When In4O4SeS (P-6m2) (+0.5% isotropic strain within the (0001) plane) is calculated with AM05, the atomic volume is 15.7 Å3/atom.
When ZrOs (Pm-3m) is calculated with WC, the atomic volume is 17.2 Å3/atom. Experimentally, it has a volume of 17.37 Å³/atom (diffraction).
We ran PBEsol on GaTlSeTe (Fmmm) (+1.6% uniaxial deformation along [100]) and found that its atomic volume is 27.7 Å3/atom.
We ran AM05 on ordered Ta0.4Nb0.6N (C2/m) (at p = 2 GPa) and found that its atomic volume is 10.5 Å3/atom.
We ran PBEsol on the barium zirconium titanium oxide Ba3ZrTi2O9 (P4mm) (at p = 20 GPa) and found that its atomic volume is 12.1 Å3/atom.
When aluminum antimonide (at p = 4.5 GPa) is calculated with revTPSS, the atomic volume is 27.5 Å3/atom. Experimentally, AlSb (F-43m) at ambient pressure has a volume of 28.86 Å³/atom (diffraction).
We ran PBE on the barium zirconium tantalum oxide Ba2ZrTaO6 (P4/mmm) (-1% uniaxial deformation along [100]) and found that its atomic volume is 14.5 Å3/atom.
We ran PBEsol on CaBe2Ge2-type Ni2ThP2 (+2.25% isotropic strain within the (100) plane) and found that its atomic volume is 15.1 Å3/atom.
When the cadmium hafnium antimonide CdHfSb2 (P3m1) is calculated with PBE, the atomic volume is 30.4 Å3/atom.
We ran PBE on HfAgGa2 intermetallic (P4/mmm) (+1.5% isotropic strain within the (001) plane) and found that its atomic volume is 17.9 Å3/atom.
When orthorhombic magnesium germanium nitride (Pna2_1) (-0.75% uniaxial deformation along [001]) is calculated with PBEsol, the atomic volume is 11.7 Å3/atom.
We ran MEAM (force field) on MnFe2Ni9 intermetallic (Cmmm) (-1.5% isotropic strain within the (001) plane) and found that its atomic volume is 11.1 Å3/atom.
When ordered In0.5Al0.5N (P3m1) is calculated with PBE, the atomic volume is 13.3 Å3/atom.
We ran PET-OMat-S (machine-learned potential) on the niobium rhenium silicide NbReSi (P-62m) and found that its atomic volume is 15.1 Å3/atom.
When La5N4Sb (C2/m) is calculated with PBEsol, the atomic volume is 21.9 Å3/atom.
We ran PET-OMAD-S+D3(BJ) (machine-learned potential) on the sodium tin phosphide NaSnP (P6_3mc) and found that its atomic volume is 23.6 Å3/atom.